DFT (LDA) predicts that VCrTe4 (P2/m) has a volume per atom of 24.0 Å³ per atom.
DFT (PBE) gives AgRbI2 (P-3m1) (P = 3 GPa) a volume per atom of 34.4 Å³ per atom.
PBE+D3(BJ) gives CuAu-type GaInP2 a volume per atom of 23.1 Å³ per atom.
DFT (r2SCAN) gives TiAl3-type InPd3 (I4/mmm) (I4/mmm (form 2) before relaxation) a volume per atom of 16.0 Å³ per atom.
PET-OMat-S (machine-learned potential) gives Al2AgTi (P4/mmm) a volume per atom of 16.3 Å³ per atom.
vdW-DF-C09 predicts that Sn2Au2CuMn3 (Amm2) (+1% uniaxial deformation along [100]) has a volume per atom of 16.1 Å³ per atom.
PBE+D3(BJ) predicts that AlB7N6P2 (Cm) (P = 3 GPa) has a volume per atom of 10.0 Å³ per atom.
PET-OMAD-S (machine-learned potential) gives Ga2In4AsSb5 (P3m1) a volume per atom of 31.5 Å³ per atom.
MACE-MPA-0 (machine-learned potential) predicts that Zn2LaBaGe2 (P-6m2) has a volume per atom of 25.7 Å³ per atom.
DFT (LDA) predicts that NiSi2 (Fm-3m) (-2.4% uniaxial strain along [001]) has a volume per atom of 12.8 Å³ per atom. When unstrained NiSi2 (Fm-3m) is measured, the volume is 13.17 Å³/atom (diffraction).
PET-MAD-S 1.6 (machine-learned potential) predicts that Al2Zr5C3 (R-3m) (biaxial ε∥ = -1%, (0001) plane) has a volume per atom of 16.3 Å³ per atom.
DFT (r2SCAN) predicts that ZrHfN2 (P-6m2) (-2% uniaxial deformation along [0001]) has a volume per atom of 11.6 Å³ per atom.